Formula	Space group	System	measured	Theory	Remark	Result
LaPtAs	P-6m2	-	-	vdW-DF2	-	c13 40.82 GPa; c33 119.6 GPa; c44 24.10 GPa; isotropically averaged Drude plasma energy 1.880 eV; ħω_p,ab 2.048 eV; ħω_p,c 1.489 eV
YHfPt4Ge2	P-6m2	-	-	r2SCAN	-	V/N 17.8 Å^3/atom
Ag2CdSnS4	Pm	-	-	HSE12s	-	calculated E_g^dir 0.492 eV
B2PSb	R3m	-	-	LDA	-	calculated energy gap 0.39 eV
ZnAu2Al	Cm	-	-	r²SCAN+SOC	-	near-Fermi-level density of states (DOS, window half-width ≈ 0.2 eV) 0.215 states/eV per atom; average v_F 10.90 10⁵ m/s
Zr3NbPd8	C2/m	-	-	vdW-DF	doubtful: it includes the strain energy of another functional's geometry	ΔH_f -0.63 eV/atom
MgIn2ZrN4	I-42m	-	-	PBEsol	-	c13 115.3 GPa; c33 168.3 GPa; c44 66.84 GPa; ν_H 0.342; longitudinal sound velocity v_l (polycrystalline) 5.906 km s⁻¹; transverse sound velocity v_t of the polycrystalline aggregate 2.897 km s⁻¹
Zn3S2Se	P3m1	+3% biaxial strain in the (0001) plane	-	LDA	-	energy relative to the unstrained structure 16.06 meV atom⁻¹; mean in-plane stress (negative in compression) 4.504 GPa
ZnAsSe2S	P-1	-	-	r²SCAN+D3(BJ)	-	calculated energy gap 1.39 eV
CaZn3V2O8	R-3m	-	-	PET-OMat-S (machine-learned potential)	-	Voigt–Reuss–Hill shear modulus 52.76 GPa; Hill-averaged Young's modulus 141.4 GPa; frequency of the highest optical mode at Γ in the computed cell 692.3 cm-1; enthalpy of mixing ΔH_mix from the Fd-3m end members Ca2VO4 and Zn2VO4 13.93 meV atom⁻¹; ν_H 0.340; longitudinal sound velocity v_l (polycrystalline) 6.786 km s⁻¹
MgSe2	R-3m	+2.4% biaxial strain in the (0001) plane	-	LDA	-	V/N 25.4 Å^3/atom
MgPb3SnS5	R3m	-	-	PBEsol	-	ΔH_f -0.69 eV/atom
ordered Mg0.5Zn0.5O	P3m1	+2% biaxial strain in the (0001) plane	-	SCAN	-	energy relative to the unstrained structure 5.558 meV atom⁻¹; mean in-plane stress (negative in compression) 3.643 GPa
MgLa2SnO6	R-3	-	MgLa2SnO6 (P21/c): highest zone-centre phonon = 668.6 cm⁻¹ (powder, Raman)	r2SCAN	without LO-TO splitting	ω_max(Γ) 682 cm-1
CdSrMgMoO6	F-43m	-	-	r²SCAN+D3(BJ)	doubtful	average high-frequency dielectric constant 5.485; zero-frequency electronic refractive index (directional average) 2.342
RuAgO4	I-4	-	-	r2SCAN	doubtful: it relaxed to a cell whose proportions differ from the given one's by over 8%	lowest optical phonon frequency at Γ (imaginary shown as negative) 66.26 cm-1
NaBiHf2O6	Imm2	-2% uniaxial strain along [001]	-	PBEsol	without LO-TO splitting	ω_max(Γ) 792 cm-1
SrLa2S2H4	I4/mmm	-	-	SOGGA	-	directional harmonic mean hole mass ⟨1/m_h*⟩⁻¹ 0.394 m_0; Voigt–Reuss–Hill shear modulus 45.28 GPa; Hill-averaged Young's modulus 111.2 GPa; c11 147.7 GPa; c12 48.39 GPa
Ca2AuBi	Fm-3m	-	-	r2SCAN	-	bulk modulus K 46 GPa
Au2WS4	I-42m	-	-	SG4	-	directional harmonic mean hole mass ⟨1/m_h*⟩⁻¹ 0.587 m_0
Zn2SeTe	P4/mmm	-	-	vdW-DF2	-	lowest optical phonon frequency at Γ (imaginary shown as negative) -94.54 cm-1
orthorhombic perovskite YGaO3	-	-	-	PBEsol	-	V/N 10.9 Å^3/atom
Y4HfZrN6	C2/m	-1.2% biaxial strain in the (001) plane	-	PBEsol	without LO-TO splitting	ω_max(Γ) 580 cm-1
α-germanium	-	-	a = 5.657 Å (300 K), density = 5.36 g/cm³ (298 K)	r2SCAN	-	cell parameter a 5.675 angstrom; mass per unit volume 5.279 g/cm3; average nearest-neighbour interatomic distance 2.457 angstrom; shortest interatomic distance involving Ge 2.457 angstrom
PtBr3I	C2/m	-	-	HSE06+D3(BJ)	-	ΔH_f -0.52 eV/atom
rhombohedral lanthanum iron oxide	-	-	LaFeO3 (Pnma): volume = 12.14 Å³/atom (275 K, diffraction)	HSE06	-	V/N 12.2 Å^3/atom
Pt2CoNi	C2/m	-	-	PBEsol	-	V/N 13.0 Å^3/atom
Nb3W5	I-4m2	-	-	rev-vdW-DF2	-	near-Fermi-level density of states (DOS, window half-width ≈ 0.2 eV) 0.460 states/eV per atom
MgZn4S3Te2	Imm2	-	-	TASK	-	calculated energy gap 2.41 eV
Nb2MoPt	P4/mmm	-	-	M06-SX	-	calculated energy gap 0.00 eV
CaRuAl2	P4/mmm	on the lattice of CaRuGa2	-	HSE06	-	calculated energy gap 0.00 eV
PdNiGe2Si2	R-3m	-	-	SevenNet-0 (machine-learned potential)	doubtful: it relaxed to a cell whose proportions differ from the given one's by over 8%	bulk modulus K 120 GPa